Calculated properties

| Compound | Space group | Case | Method | Remark | Theoretical energy gap [eV] | experiment |
|---|---|---|---|---|---|---|
| ordered In0.75Al0.25N | Pm, No. 6 | - | r2SCAN meta-GGA | - | 0.7 | - |
| Rb2PtS2 | Immm | - | HSE06@PBE | - | 2.3 | - |
| Pb2HfTiO6 | P4mm | -0.75% biaxial strain in the (100) plane | r2SCAN meta-GGA | - | 2.8 | - |
| Sn3GeSi2N8 | Pm | +1.6% biaxial strain in the (010) plane, other dimensions held | PBE0@PBE | - | 2.8 | - |
| ordered Sn0.5Si0.5O2 | Cmmm, No. 65 | - | GW (G0W0 from PBE) | - | 4.2 | - |
| Ba2O9SrTi3 | P-3m1, No. 164 | - | vdW-DF-C09 | - | 1.8 | - |
| AgLiO | P63/mmc, No. 194 | - | GGA-PBE | - | 0.0 | - |
| 2H-niobium disulphide | P63/mmc, No. 194 | at 2 gigapascals | GFN1-xTB (tight binding) | - | 0.0 | NbS2 (P63/mmc) at ambient pressure: band gap 0 eV (a metal, no gap) |
| KLiH2S2 | P-4m2 | - | PBE0@PBE | - | 4.9 | - |
| niobium phosphide | I41md, No. 109 | uniaxial strain ∥ [001]: -1.5% | GGA-PBEsol | - | 0.0 | unstrained NbP (non-centrosymmetric tetragonal, I41md): band gap 0 eV (metallic, no gap) |
| CuRb5Se3 | P-62m, No. 189 | under biaxial strain of +1% in the (11-20) plane | HSE06 hybrid DFT | - | 1.3 | - |
| ordered Ga0.25Al0.75N | Pm, No. 6 | uniaxial strain ∥ [100]: +2.4% | WC | - | 3.4 | Ga0.25Al0.75N (alloy, wurtzite, P63mc): band gap 5.25 eV (film, 300 K, deep-UV photoluminescence) |
| monoclinic gallium(III) oxide | - | under biaxial strain of +2% in the (001) plane | HSE06@PBE | - | 3.3 | unstrained Ga2O3 (C2/m): band gap 4.8 eV |
| cobalt monoboride | Pnma, No. 62 | under biaxial strain of -1.5% in the (001) plane | rev-vdW-DF2 | - | 0.0 | unstrained CoB (Pnma): band gap 0 eV (a metal, no gap) |
| trigonal magnesium arsenide | - | - | HSE06@PBE | doubtful: the k-points may have missed a band edge, or a crossing of bands | 1.5 | Mg3As2 (cubic, Ia-3): band gap 2.6 eV |
| K4P2Zn | C2221, No. 20 | under biaxial strain of +4.5% in the (001) plane | HSE06@PBE | - | 1.6 | - |
| NNa2NbO6 | R32, No. 155 | at 10 gigapascals | GLLB-SC | - | 3.2 | - |
| Se2Te2VW | P3m1, No. 156 | - | DFT-LDA | - | 0.0 | - |
| O6PtSSr2 | I4/m, No. 87 | - | GGA-PBEsol | - | 1.3 | - |
| MoO8SiZr2 | P-42m, No. 111 | at 7.5 gigapascals | GGA-PBEsol | - | 0.0 | - |
| Ru2ClBr5 | Amm2 | -1.5% uniaxial strain along [100] | PBE+D3(BJ) | - | 0.0 | - |
| RhTe2 | Pa-3 | - | MS2 | - | 0.0 | band gap 0 eV (a metal, no gap) |
| ordered Sn0.5Ge0.25Si0.25 | P-4m2, No. 115 | at 6 gigapascals | HSE06 hybrid DFT | - | 0.7 | - |
| S4Se2W3 | - | two-dimensional crystal, biaxial in-plane strain ε = +1.5% | HSE06 hybrid DFT | - | 2.2 | - |
| CaRhO2S | P4/mmm | - | GGA-PBE | - | 0.0 | - |
| KCdWNbO6 | F-43m | - | GGA-PBE | - | 0.0 | - |
| calcite-type zinc carbonate | - | ε_biax = +1.5% in the (0001) plane, all other strains zero | GGA-PBEsol | - | 3.6 | - |
| SSeW | - | two-dimensional crystal, biaxial in-plane strain ε = +3.2% | LAK | - | 1.0 | - |
| Heusler MnNi2Sb | Fm-3m, No. 225 | - | AM05 | - | 0.0 | - |
| Al3Ga2In3N8 | P3m1, No. 156 | - | HSE06@PBE | - | 1.5 | - |
| β-silicon nitride | - | initial structure: P63/m | HSE06 hybrid DFT | - | 5.7 | Si3N4 (amorphous): band gap 5.0 eV (298 K) |
| GaN7Sc6 | Immm, No. 71 | ε_biax = +1% in the (001) plane, all other strains zero | GGA-PBEsol | - | 0.2 | - |